Computed values

[r2SCAN meta-GGA] Sc₂Mg₃Zr₃ intermetallic (Amm2): largest spin moment within a sphere = 0.25 μB
[r2SCAN+rVV10] CaMgBiI (calcium magnesium bismuth iodide) (R3̄m): mean Bader basin volume (Ca) = 15.4 Å³, mean Bader basin volume (Mg) = 7.9 Å³, mean Bader basin volume (Bi) = 57.2 Å³, mean Bader basin volume (I) = 54.9 Å³
[r2SCAN meta-GGA] TiNb₅Co₆ intermetallic (Immm): plasma frequency = 3.84 eV, rms Fermi velocity = 4.14 ×10⁵ m/s, resistivity times mean free path = 15.9 ×10⁻¹⁶ Ω m², lowest plasma frequency = 3.67 eV, highest plasma frequency = 3.94 eV, resistivity times mean free path along best axis = 15.3 ×10⁻¹⁶ Ω m²
[r2SCAN meta-GGA] Sr₂CuZrS₅ (strontium copper zirconium sulfide) (Cmc2₁) (remark: metallic, and in good metals electrons carry most of the heat): bulk over shear modulus = 1.96, longitudinal sound speed = 4.73 km/s, transverse sound speed = 2.61 km/s, mean sound speed = 2.90 km/s, Debye temperature = 307 K, minimum lattice thermal conductivity = 0.70 W/(m K)
[r2SCAN+rVV10] cysteine (C₃H₇NO₂S) (P2₁2₁2₁): electron density of states mass = 4.8 m_e, effective density of conduction states at 300 K = 2.7e+20 per cm³, distance to the next conduction band = 0.00 eV, hole mass = 12 m_e, hole density of states mass = 16 m_e, effective density of valence states at 300 K = 1.6e+21 per cm³
[r2SCAN+rVV10] SrHfSb₂ (strontium hafnium antimonide) (R3̄m): resistivity times mean free path along worst axis = 78.0 ×10⁻¹⁶ Ω m²
[r2SCAN+rVV10] Sr₂CaLaTe₄ (strontium calcium lanthanum telluride) (P2/m): absorption of a small sphere in water (400 to 700 nm) = 1.8 μm²/μm³, absorption of a small sphere in water (700 to 1350 nm) = 11 μm²/μm³
[r2SCAN+rVV10] Al2SbTe4 (P4/nnc): hole mass (in the ab plane) = 0.54 m_e, hole mass (along c) = 1.9 m_e
[r2SCAN meta-GGA] ScMn₂Si₂ (scandium manganese silicide) (I4/mmm): absorption of a small sphere in water (400 to 700 nm) = 16 μm²/μm³, absorption of a small sphere in water (700 to 1350 nm) = 4.9 μm²/μm³
[r2SCAN meta-GGA] Ba₂Rh₂In₃ intermetallic (C2/m): absorption of a small sphere in water (400 to 700 nm) = 19 μm²/μm³, absorption of a small sphere in water (700 to 1350 nm) = 6.7 μm²/μm³
[r2SCAN shifted to the HSE06 gap] Pr₂I₆O₁₈ (P2₁/c): refractive index at long wavelengths = 2.00, electronic permittivity = 4.02, refractive index at 589 nm = 2.06, birefringence at long wavelengths = 0.099, birefringence at 589 nm = 0.111, Abbe number = 28
[r2SCAN+rVV10] Tl₂PbCeS₄ (thallium lead cerium sulfide) (P2/m): volume = 27 Å³ per atom
[r2SCAN+rVV10] MnH₂C₆O₄S (C2/c): mean electron mass = 7.30 electron masses
[r2SCAN meta-GGA] Mg2Ir3Si (R-3m): unscreened plasma energy of free electrons = 3.67 eV, least unscreened plasma energy over polarisations = 2.93 eV, lowest plasmon = 21.33 eV, plasmonic quality −ε1/ε2 at 633 nm = 0.02, sunlight absorbed by an opaque piece = 40 %, daylight through a 10 nm film = 20 %
[r2SCAN meta-GGA] Sc8Te (I4/mmm): interband ε2 (3 eV) = 9.9, interband ε2 (5 eV) = 5.4
[r2SCAN meta-GGA] Th₂Fe₁₇ intermetallic (R3̄m): mean Bader basin volume (Th) = 21.3 Å³, mean Bader basin volume (Fe) = 13.3 Å³
[r2SCAN+rVV10] C₁₉H₁₉NS (P2₁): nearest neighbours (C–H) = 1.08 Å, nearest neighbours (C–C) = 1.21 Å, nearest neighbours (C–N) = 1.33 Å, nearest neighbours (C–S) = 1.68 Å
[r2SCAN+rVV10] AgSb₂TeSe₃ (R3̄m): unscreened plasma energy of free electrons = 1.88 eV, lowest plasmon = 15.36 eV, sunlight absorbed by an opaque piece = 59 %, daylight through a 10 nm film = 24 %, width of hyperbolic range = 0.02 eV, mean interband ε2 from 800 to 2500 nm = 3.8
[r2SCAN meta-GGA] Cm2SeF4 (R-3m): mean electron mass = 31.00 electron masses
[r2SCAN+U] BaAg₂CuF₆ (barium silver copper fluoride) (P2₁/c): mean Bader basin volume (Ag) = 19.5 Å³, mean Bader basin volume (Ba) = 24.1 Å³, mean Bader basin volume (Cu) = 9.3 Å³, mean Bader basin volume (F) = 13.8 Å³
[r2SCAN meta-GGA] Cu₂AgAu₂Ga₂ intermetallic (C2/m): unscreened plasma energy of free electrons = 6.80 eV, least unscreened plasma energy over polarisations = 6.14 eV, lowest plasmon = 11.93 eV, plasmonic quality −ε1/ε2 at 633 nm = 1.3, sunlight absorbed by an opaque piece = 25 %, daylight through a 10 nm film = 29 %
[r2SCAN+U] CuSbF₇ (Imma): mean Bader basin volume (Cu) = 8.9 Å³, mean Bader basin volume (Sb) = 8.2 Å³, mean Bader basin volume (F) = 15.5 Å³
[r2SCAN meta-GGA] LiPbRhF₆ (lithium lead rhodium fluoride) (P3̄1c): electron density of states mass = 10 m_e, effective density of conduction states at 300 K = 8.3e+20 per cm³, distance to the next conduction band = 0.00 eV, hole mass = 3.0 m_e, hole density of states mass = 4.6 m_e, effective density of valence states at 300 K = 2.5e+20 per cm³
[r2SCAN meta-GGA] Rb₂K₂IrO₄ (rubidium potassium iridium oxide) (C2/m): mean Bader basin volume (Rb) = 25.9 Å³, mean Bader basin volume (K) = 20.2 Å³, mean Bader basin volume (Ir) = 20.2 Å³, mean Bader basin volume (O) = 16.8 Å³
[r2SCAN shifted to the HSE06 gap+SOC] BaBiO₅As (P1̄): refractive index at long wavelengths = 1.91, electronic permittivity = 3.65, refractive index at 589 nm = 1.96, birefringence at long wavelengths = 0.067, birefringence at 589 nm = 0.080, Abbe number = 27
[r2SCAN meta-GGA] GaCaSbO₅ (C2/c) (remark: elastically unstable): elastic constant (C44) = 24.5 GPa, elastic constant (C55) = 88.3 GPa, elastic constant (C66) = 14.3 GPa, elastic constant (C15) = 52.6 GPa, elastic constant (C25) = 11.2 GPa, elastic constant (C35) = -7.9 GPa
[r2SCAN meta-GGA] Sc2Ni15Ir2 (R-3m): electrons per atom (filled shells, Sc 3d) = 1.8, band centre from the Fermi level (filled shells, Sc 3d) = -2.45 eV, electrons per atom (filled shells, Ni 3d) = 8.8, band centre from the Fermi level (filled shells, Ni 3d) = -2.21 eV, electrons per atom (filled shells, Ir 5d) = 8.1, band centre from the Fermi level (filled shells, Ir 5d) = -3.60 eV
[r2SCAN meta-GGA] CaSc2Ag3 (P4/mmm): interband ε2 (0.5 eV) = 68, interband ε2 (0.75 eV) = 27, interband ε2 (1 eV) = 12, interband ε2 (1.25 eV) = 9.8, interband ε2 (1.5 eV) = 8.1, interband ε2 (2 eV) = 6.7
[r2SCAN meta-GGA] Nb₂Ru₂BiAs (niobium ruthenium bismuth arsenide) (Pm): electrons per atom (filled shells, Nb 4d) = 4.1, band centre from the valence band top (filled shells, Nb 4d) = -2.24 eV, electrons per atom (filled shells, Ru 4d) = 7.5, band centre from the valence band top (filled shells, Ru 4d) = -2.49 eV, electrons per atom (filled shells, Bi 6s) = 1.5, band centre from the valence band top (filled shells, Bi 6s) = -11.72 eV
[r2SCAN meta-GGA] bcc elemental iron (Im3̄m): volume = 12 Å³ per atom [lab value: volume 11.73 Å³/atom (diffraction)]
[r2SCAN meta-GGA] La12Ni6Ge (Im-3): interband ε2 (3 eV) = 13, interband ε2 (5 eV) = 5.6
[r2SCAN+U] Cr₄OF₁₁ (P1): electron density of states mass = 14 m_e, effective density of conduction states at 300 K = 1.3e+21 per cm³, distance to the next conduction band of its spin = 1.32 eV, distance to the conduction bottom of the other spin = 2.26 eV, hole mass = 41 m_e, hole density of states mass = 15 m_e